When Mg2AlSbN4 (I-4, #82) is calculated with r2SCAN+rVV10, the volume is 12.5 Å³ per atom.
We ran r2SCAN meta-GGA on Ta3WRe2C (tantalum tungsten rhenium carbide) (Fd-3m, #227) and found that its volume is 15.1 Å³ per atom.
We ran HSE06 hybrid DFT on K2B2S5 (Aea2, #41) and found that its volume is 33.6 Å³ per atom.
When Cs3Ge (cesium germanide) (I-43m, #217) is calculated with r2SCAN meta-GGA, the volume is 96.8 Å³ per atom.
We ran r2SCAN meta-GGA on BaIrSi3 (barium iridium silicide) (I4mm, #107) and found that its volume is 19.4 Å³ per atom.
When ZrTeS (C2/m, #12) is calculated with r2SCAN+rVV10, the volume is 27.5 Å³ per atom.
When the Y-Ga compound YGa2 (P6/mmm, #191) is calculated with r2SCAN meta-GGA, the volume is 20.8 Å³ per atom. When it is measured, the volume is 21.05 Å³/atom (diffraction).
We ran r2SCAN+U on Ca3Cr2Si3O12 (Ia-3d, #230) and found that its volume is 10.8 Å³ per atom. As measured, it has a volume of 10.79 Å³/atom (diffraction).